Simulation summary

formula; space group; system; lab value; functional; V/N [Å³ per atom]
As1 Ga2 In1 Sb2; #44; -; -; DFT-r2SCAN; 28.7
ordered In0.5Al0.5N; #166; -; -; DFT-r2SCAN; 10.4
Mg2HgZn5Se8; P3m1; -1.5% uniaxial strain along [11-20]; -; SevenNet-0 (machine-learned potential); 25.2
WInO4; P21/c; -1.2% uniaxial strain along [100]; -; DFT-PBEsol; 12.0
O3 Pb1 Sr1; #148; -; O3 Pb1 Sr1 (Pnma): volume = 14.54 Å³/atom (diffraction); HISS+SOC; 15.4
Cu3Au-type Pt3In; -; ε_biax = +1.6% in the (111) plane; unstrained Pt3In (Pm-3m): volume = 15.86 Å³/atom (diffraction); PET-OMAD-S (machine-learned potential); 16.2
C3 Hf4 N1; #221; -; -; DFT-r2SCAN; 12.3
Ga1 Li1 Pt1 Zr1; #216; ε_biax = +4.5% in the (001) plane; -; DFT-PBEsol; 16.1
Pt1 Ru1; #123; -; -; LAK; 15.0
Ag2O; Fm-3m; -; Ag2O (Pn-3m): volume = 17.50 Å³/atom (diffraction); PBEsol0; 15.0
Al3 Fe1 Mn1; #63; -; -; DFT-PBEsol; 12.4
Ag1 Sc5 Se8; #216; -; -; PET-MAD-S 1.6 (machine-learned potential); 25.4
Al3 Sc1; #166; -; -; DFT-PBEsol; 16.9
RuIr2CuAl4; P4mm; -; -; r2SCAN+D3(BJ); 13.0
Li1 Pb1 Rh1 Ti1; #216; -; -; PET-OMAD-S+D3(BJ) (machine-learned potential); 15.1
Ga4AlP3As2; R3m; -; -; GFN1-xTB (tight binding); 22.7
Cs2AgAuCd2Se4; C2/m; -; -; SevenNet-0 (machine-learned potential); 33.3
Ba1 S3; #113; ε_biax = +0.5% in the (001) plane; unstrained Ba1 S3 (P21212): volume = 24.16 Å³/atom (diffraction); DFT-r2SCAN; 25.3
Cd1 Cs1 Li1 O2; #156; -; -; MACE-MPA-0 (machine-learned potential); 17.5
Ca2 Hf1 P3 Sb1 Zr1; #6; external pressure of 4 GPa; -; PET-MAD-S 1.6 (machine-learned potential); 21.7
Al1 In1 Pt2 Zn4; #187; -; -; DFT-r2SCAN; 16.5
LaIrZn; P-6m2; +0.8% uniaxial strain along [1-100]; -; PET-MAD-S 1.6 (machine-learned potential); 21.7
Au1 La1 Sn1; #186; -; -; DFT-HSE06; 26.1
MgZrZn; P4/nmm; +2.4% biaxial strain in the (001) plane; -; DFT-HSE06; 19.7
Mo1 P4; #12; -; -; DFT-PBEsol; 16.0
Al2 Cu1 Hf1; #123; -; -; DFT-PBEsol; 15.6
Cu3 Pt1 Sr2; #166; -; -; DFT-PBEsol; 18.5
In2 Pt1 Sc3; #123; -; -; DFT-r2SCAN; 20.9
Ir1 La1 O6 Po1; #149; -; -; PET-MAD-S 1.6 (machine-learned potential); 14.8
Ba2 O6 Pb1 Zr1; #225; ε_[111] = +1%, uniaxial; -; DFT-PBEsol; 15.1
MgScZnNi; F-43m; -; -; DFT-PBEsol; 15.7
Ba1 O4 Pb3; #107; ε_[100] = +0.75%, uniaxial; -; r2SCAN+rVV10; 19.8